Simulation summary

We ran hybrid DFT (HSE06) on the (100) facet of In3P2As (space group No. 119) (6.4 Å thin film) and found that its valence band maximum below the vacuum level is 5.48 eV.

We ran DFT-PBEsol on the (11-20) surface of Ta2W2CN3 (space group P3m1) (4.4 Å film) and found that its calculated band gap is 0.00 eV.

When the (110) facet of Ba2Te3 (space group No. 109) (7.0 Å thin film) is calculated with optB88-vdW, the valence band maximum below the vacuum level is 4.38 eV.

When the neutral Na self-interstitial (Na_i) in Na2S (space group No. 62) (periodic cell with 24 atoms) is calculated with PBE+D3(BJ), the calculated largest gap near EF is 2.175 eV and the calculated E_gap (HOMO-LUMO) is 0.000 eV.

When Ge at the Bi position (GeBi) in tetragonal BiOI (1 out of 8) is calculated with HSE06@PBE, the calculated E_gap (HOMO-LUMO) is 0.986 eV, the net μ_spin per cell is 1 Bohr magnetons and the max. atomic spin moment ms is 0.202 Bohr magnetons.

We ran DFT-PBE on As at the Si position (AsSi) (site 1 of 3) in ordered NiGe0.25Si0.75 (space group No. 6) (1 out of 12) and found that its cell parameter a is 5.229 Å, its unit cell dimension b is 3.421 Å, its c lattice constant is 5.691 Å, its average bond length at the dopant site (8 nearest neighbors) is 2.522 Å and its ΔV/V (per-atom volumes) is 1.050 %.

We ran DFT-PBE on the (100) facet of Ag3PS4 (space group No. 31) (7.5 Å thin film) (remark: doubtful: it includes the strain energy of another functional's geometry) and found that its specific surface energy is 0.21 J m-2.

When ordered Ta0.5Nb0.5TiO4 (space group No. 47) is calculated with DFT (r2SCAN), the DOS within ~0.4 eV of EF is 0.425 states/eV per atom, the spin polarization near the Fermi level is 56.36 % and the max. atomic spin moment ms is 0.475 Bohr magnetons.

We ran PBE+D3(BJ) on In3Ga3Se2Te4 (space group Cm) and found that its harmonic mean of the directional hole effective masses is 0.302 mₑ.

When the (110) facet of white tin (Sn) (6.3 Å thin film) is calculated with DFT-PBEsol, the calculated band gap is 0.00 eV. Measurements on bulk Sn (I41/amd) find a band gap of 0 eV (a metal, no gap).

When the (11-20) facet of α-GeTe (6.3 Å thin film) is calculated with DFT (LDA), the valence band maximum below the vacuum level is 5.06 eV.

We ran DFT-PBE on the (0001) facet of C40 TaSi2 (space group No. 180) (11.0 Å thin film) and found that its E_vac − EF is 4.19 eV. Experimentally, TaSi2 (P6222) has a work function of 4.71 eV (298 K).

We ran DFT-PBEsol on the (010) facet of ordered Hf0.5Zr0.5Si (space group No. 26) (5.2 Å thin film) and found that its E_vac − EF is 4.03 eV.

When ScTiN2 (space group P4/mmm) is calculated with vdW-DF-cx (remark: doubtful: it includes the strain energy of another functional's geometry), the alloy formation enthalpy from the Fm-3m parent compounds ScN and TiN is 24.28 meV per atom.

When a nanosheet of Hf3S4Se2 (space group No. 12) (thickness 1 layer) is calculated with PET-OMAD-S+D3(BJ) (machine-learned potential), the E_form is -1.43 eV per atom.

We ran DFT-PBEsol on the (110) facet of Cu2AgPt (space group No. 25) (8.8 Å thin film) and found that its specific surface energy is 1.40 J m-2.

When the (11-20) facet of CrAgSe2 (space group No. 160) (5.6 Å thin film) is calculated with DFT-PBE, the average nearest-neighbor distance is 2.486 Å, the z_max − z_min of the slab's atomic positions is 4.079 Å and the minimum atomic pair distance r_min is 2.437 Å.

We ran DFT-PBEsol on the (001) facet of Al2Ti (space group No. 63) (3.8 Å thin film) and found that its DOS within ~0.2 eV of EF is 1.309 states/eV per atom.

We ran DFT-PBE on a nanosheet of SnZrHf2Se8 and found that its E_vac − EF is 5.76 eV.

We ran LAK on neutral N in an interstitial position (N_i) in HfB2 (space group No. 164) (periodic cell with 54 atoms) and found that its DOS within ~0.4 eV of EF is 0.110 states/eV per atom.

We ran DFT-PBEsol on Hf at the Lu position (HfLu) in rock-salt BiLu (space group No. 225) (25% Hf-doped) and found that its DOS within ~0.4 eV of EF is 0.318 states/eV per atom.

We ran PW91 on the (0001) facet of CrRe2 (space group No. 164) (6.6 Å thin film) (remark: doubtful: it includes the strain energy of another functional's geometry) and found that its specific surface energy is 2.12 J m-2.

We ran hybrid DFT (HSE06) on NaI (space group No. 225) and found that its calculated direct gap Eg,dir is 4.767 eV. When it is measured, the band gap is 5.9 eV.

When a nanosheet of GeS2 (space group No. 137) (2L) is calculated with PBE+D3(BJ), the average nearest-neighbor distance is 2.247 Å, the out-of-plane distance between the outermost atoms is 8.319 Å and the average layer spacing d_avg is 5.468 Å.

We ran DFT (LDA) on a nanosheet of ordered GaSe0.5S0.5 (space group No. 156) (2L) and found that its electron affinity (EA) is 3.99 eV.

We ran DFT (r2SCAN) on α-quartz GeO2 (space group P3121) and found that its calculated direct gap Eg,dir is 3.924 eV. When it is measured, the band gap is 6.6 eV (hexagonal, quartz type).

When the (10-10) surface of Ba2TiNbS6 (space group P-3m1) (11.5 Å film) is calculated with DFT-PBE (remark: doubtful: it includes the strain energy of another functional's geometry), the specific surface energy is 0.29 J m-2.

When Cu2NiCo (space group No. 25) is calculated with EAM (force field), the volume per atom is 11.4 A^3/atom.

We ran PBE+D3(BJ) on Sb4Se3Te3 (space group P-1) and found that its cell parameter a is 4.142 Å, its unit cell dimension b is 7.133 Å, its c lattice constant is 10.17 Å, its density ρ is 6.279 g cm⁻³, its average nearest-neighbor distance is 2.881 Å and its average layer spacing d_avg is 9.908 Å.

We ran DFT-PBE on Pb substituting for As in Au3AsS3 (space group R3c) (1 in 4) (remark: doubtful: it includes the strain energy of another functional's geometry) and found that its substitution energy is -0.06 eV.

We ran DFT-PBE on ordered Zn0.6Cd0.4S0.8Se0.2 (space group No. 8) and found that its E_form is -0.73 eV per atom.

When W3VSi8 (space group No. 71) is calculated with SevenNet-0 (machine-learned potential), the incompressibility is 214 GPa.